crystal  space group  case  theory  remark  result  measured
hexagonal chromium disilicide  -  neutral vacant Cr site (Vac(Cr)), 27-atom cell  HSEsol  doubtful: the step to a band edge, which was taken from another method's bands, may not hold here  theoretical widest gap near the Fermi level 0.241 eV; theoretical gap between filled and empty levels 0.241 eV  undoped CrSi2 (P6222): band gap = 0.3 eV (300 K)
Cd3SSe2  Cm  neutral vacant Se site (Vac(Se)) (site 3 of 4), 36-atom cell  HSE  -  theoretical widest gap near the Fermi level 2.276 eV; theoretical gap between filled and empty levels 2.276 eV  -
Na3Ag2Cl5  C2/m  -  GGA-PBE  -  theoretical widest gap near the Fermi level 2.644 eV; theoretical gap between filled and empty levels 2.644 eV  -
HfZrSeS3O2  -  isolated sheet, under -2% of biaxial strain in its plane  HSE  -  theoretical widest gap near the Fermi level 1.951 eV; theoretical gap between filled and empty levels 1.951 eV  -
SbAlSe3  P3m1  -  HSE06@PBE  -  theoretical widest gap near the Fermi level 1.333 eV; theoretical gap between filled and empty levels 1.333 eV  -
aluminum oxide chloride (AlOCl)  Pmmn  N dopant on an O site (N(O)), 1 in 8  r2SCAN+D3(BJ)  -  theoretical widest gap near the Fermi level 4.956 eV; theoretical gap between filled and empty levels 1.568 eV  -
lithium iodate (LiIO3)  P63  neutral vacant I site (Vac(I)), 30-atom cell  HSE06@PBE  doubtful  theoretical widest gap near the Fermi level 3.136 eV  undoped LiIO3 (P63): band gap = 4.0 eV (room-temperature experimental gap)
BiSbSeTe2  -  Zn dopant on a Bi site (Zn(Bi)) in a sheet, 1 in 4  HSE  -  theoretical widest gap near the Fermi level 0.956 eV; theoretical gap between filled and empty levels 0.000 eV  -
calcium gallium oxide (CaGa4O7)  C2/c  neutral vacant O site (Vac(O)) (site 1 of 4), 24-atom cell  DFT-LDA  -  theoretical widest gap near the Fermi level 2.419 eV; theoretical gap between filled and empty levels 2.419 eV  -
In2AlAs2Sb  Imm2  -  r²SCAN  -  theoretical widest gap near the Fermi level 0.462 eV; theoretical gap between filled and empty levels 0.462 eV  -
lanthanum dititanate (La2Ti2O7)  Cmc21  -  GGA-PBEsol  -  theoretical widest gap near the Fermi level 2.813 eV; theoretical gap between filled and empty levels 2.813 eV  La2Ti2O7 (monoclinic perovskite, P21): band gap = 3.8 eV
digold trioxide (Au2O3)  Fdd2  -  GGA-PBE  -  theoretical widest gap near the Fermi level 0.843 eV; theoretical gap between filled and empty levels 0.843 eV  -
ordered SnSe1.75S0.25  P3m1  Sb dopant on a Se site (Sb(Se)) (site 3 of 3), 1 in 21  r2SCAN+D3(BJ)  -  theoretical widest gap near the Fermi level 0.232 eV; theoretical gap between filled and empty levels 0.230 eV  -
Mg2ZnO3  I4/mmm  neutral O vacancy (next to 5 Mg and 1 Zn), under +0.75% of biaxial strain in the (001) plane, 30-atom cell  HSE06@PBE  -  theoretical widest gap near the Fermi level 3.161 eV; theoretical gap between filled and empty levels 3.161 eV  -
normal spinel magnesium orthotitanate  -  Cl dopant on an O site (Cl(O)), 12.5% Cl  r²SCAN  -  theoretical widest gap near the Fermi level 2.782 eV; theoretical gap between filled and empty levels 1.109 eV  -
ordered In0.5Ga0.5S  R3m  neutral O interstitial (O(i)), 28-atom cell  HSE06@PBE  -  theoretical widest gap near the Fermi level 1.960 eV; theoretical gap between filled and empty levels 1.960 eV  -